At the PBEsol+D3(BJ) level, MgI<sub>2</sub> [R-3m, #166] ((0001) in-plane biaxial strain of -1.5%) shows an energy relative to the unstrained structure of 2.989 meV/atom and a mean in-plane stress σ<sub>∥</sub> (positive = tensile) of -1.047 GPa.

At the PBE level, Zr<sub>6</sub>AlSiC<sub>4</sub> [P-6m2, #187] shows a D(E) averaged from about 0.4 eV below to about 0.4 eV above E<sub>F</sub> of 0.288 states/eV per atom.

According to PBEsol, SnSi7 [R3m] has a cell volume per atom of 21.6 Å³ per atom.

At the PET-OMat-S (machine-learned potential) level, hexagonal GaN shows an elastic modulus C<sub>44</sub> of 102.9 GPa, a Poisson's ratio from the Hill-averaged bulk and shear moduli of 0.221, an empirically predicted hardness H<sub>V</sub> of 17.73 GPa, a polycrystalline P-wave velocity of 7.446 km s⁻¹, a v<sub>t</sub> (polycrystal) of 4.456 km s⁻¹ and a Debye characteristic temperature from elastic data of 645.6 K. Measurements on it find a C44 of 105 GPa (298 K), a Poisson's ratio of 0.255 (isotropic average of measured elastic constants), a Vickers hardness of 12 GPa (wurtzite, single crystal, 2 N load, average, as-grown, Vickers indentation), a longitudinal speed of sound of 7.799 km/s (single crystal, average of measured single-crystal elastic constants), a transverse speed of sound of 4.44 km/s (from the single-crystal elastic constants) and a Debye temperature of 600 K (wurtzite).

According to PBE, CrMnSe2 [Imm2] has an E<sub>f</sub> of -0.34 eV atom⁻¹.

At the PBEsol level, MnTe [P6<sub>3</sub>/mmc, #194] (remark: doubtful) shows a D(E) averaged from about 0.2 eV below to about 0.2 eV above E<sub>F</sub> of 0.402 states/eV per atom.

According to PBE+D3, tetragonal Cs2NaBiI6 [P4/mmm, no. 123] (P4/mmm order with 33% unlike pairs) has a calculated energy band gap of 0.00 eV.

According to LDA, Pt<sub>2</sub>Pd<sub>2</sub>GeSi<sub>3</sub> [Pm, #6] ((001) in-plane biaxial strain of -1.5%) has a D(E) averaged from about 0.2 eV below to about 0.2 eV above E<sub>F</sub> of 0.266 states/eV per atom, an energy relative to the unstrained structure of 5.338 meV/atom and a mean in-plane stress σ<sub>∥</sub> (positive = tensile) of -3.769 GPa.

At the MACE-MPA-0+D3(BJ) (machine-learned potential) level, a sheet of Sc2Se2Te (+3.6% biaxial strain in its plane) (remark: without LO-TO splitting) shows an ω<sub>max</sub>(Γ) of 262 cm-1.

At the rVV10 level, WSSe [P-6m2, #187] shows an E<sub>f</sub> of -0.67 eV atom⁻¹.

According to MACE-MPA-0 (machine-learned potential), LiGdOS [P4/nmm, #129] ((001) in-plane biaxial strain of +1%) has a cell volume per atom of 16.6 Å³ per atom.

According to PBEsol, Li<sub>2</sub>W<sub>2</sub>O<sub>7</sub> [P-1, #2] ((001) in-plane biaxial strain of -2%) (remark: doubtful) has a m<sub>h</sub>* (harmonic average over directions) of 4.212 m0.